First-principles data

[DFT (PBEsol)] ThGeSe [I4/mmm], Bi incorporated on the Ge sublattice (Bi_Ge), substitution level 1/10: density of states within about 0.4 eV of the Fermi energy = 0.253 states/eV per atom
[HSE06 hybrid DFT] PdSeS [Pca21], (100) surface, 11.5 Å thick: electron affinity = 4.6 eV
[GFN1-xTB (tight binding)] 3R-tungsten(IV) sulfide [R3m], neutral missing S atom (v_S) (site 2 of 2), periodic cell with 36 atoms: calculated largest energy gap near the Fermi level = 1.277 eV, calculated energy gap between occupied and unoccupied states = 1.277 eV; vs measured: undoped WS2 (3R, R3m): optical gap = 2.07 eV
[DFT (PBEsol)] IrCoSi4 [P4/mmm], (101) surface, 12.8 Å thick (remark: doubtful: it includes the strain energy of another functional's geometry): surface energy σ = 1.3 J/m2
[r2SCAN meta-GGA] L1₂-ordered AgPd3: calculated VBM–CBM gap = 0.0 eV
[DFT-LDA] CdZnTe2 [P3m1], (11-20) surface, 6.6 Å thick: IP = 5.7 eV
[DFT (PBE)] TiNbN2 [P-6m2], (11-20) surface, 8.9 Å thick: work function φ = 3.9 eV
[DFT (PBEsol)] EuS (europium monosulfide) [Fm-3m], (110) surface, 6.1 Å thick: work function φ = 2.6 eV; vs measured: EuS (cubic, Fm-3m): work function = 3.3 eV
[rSCAN] hcp titanium: calculated VBM–CBM gap = 0.0 eV; vs measured: band gap = 0 eV (a metal, no gap)
[DFT (PBE)] EuCo2Al9 [P6/mmm] (remark: doubtful): density of states within about 0.4 eV of the Fermi energy = 0.493 states/eV per atom, spin polarization ratio near the Fermi energy = 55.42 %
[DFT (PBE)] AuCdSn2, film with its surfaces parallel to the (10-10) planes, ~12 Å thick, indexed on the ordered crystal's axes, outermost Sn replaced by Si: calculated VBM–CBM gap = 0.0 eV
[LAK] ZnAl2 [P-3m1], Ni incorporated on the Zn sublattice (Ni_Zn), biaxially strained by -3% in the (0001) plane ({111} in cubic notation), substituted fraction 1/9 (remark: doubtful: it includes the strain energy of another functional's geometry): substitution energy E_sub = -0.8 eV
[r2SCAN meta-GGA] WMoN [I-4m2], (100) surface, 6.3 Å film: density of states within about 0.2 eV of the Fermi energy = 0.506 states/eV per atom
[DFT (PBEsol)] Pd2Ni3 [C2/m], (100) surface, 7.3 Å thick: work function φ = 5.0 eV
[HSEsol] wulfenite (PbMoO4) [I41/a]: calculated largest energy gap near the Fermi level = 3.754 eV, calculated energy gap between occupied and unoccupied states = 3.754 eV
[PBE+SOC] 2H-tungsten(IV) telluride, two-dimensional structure, 2-layer (remark: doubtful): electron effective mass m* = 0.39 mₑ
[LAK] InTe [R3m], sheet, 2 layers (remark: doubtful): electron affinity = 3.7 eV
[DFT (PBEsol)] TaNb3V2C6 [C2/m], (100) surface, 13.8 Å thick: surface energy σ = 3.3 J/m2
[PET-OMat-S (machine-learned potential)] L1₀-ordered AgAu: alloy formation energy referenced to the Fm-3m phases of gold and silver = -73.76 meV per atom
[CHGNet 0.3.0 (machine-learned potential)] ZnCdNi4O8 [I-4m2]: Debye temperature Θ_D from the average sound velocity = 325.0 K
[optB86b-vdW] α-NaAlO2 [R-3m], (11-20) surface, 4.3 Å film: calculated minimum vertical band gap = 2.222 eV
[r2SCAN meta-GGA] CaPd2As2 [I4/mmm]: density of states within about 0.2 eV of the Fermi energy = 0.369 states/eV per atom
[r2SCAN meta-GGA] hcp Mg [P63/mmc]: cell volume per atom = 22 Å³ per atom; vs measured: volume = 23.79 Å³/atom (diffraction)
[DFT-LDA] diamond cubic elemental silicon: cell volume per atom = 20 Å³ per atom; vs measured: volume = 20.02 Å³/atom (298 K, diffraction)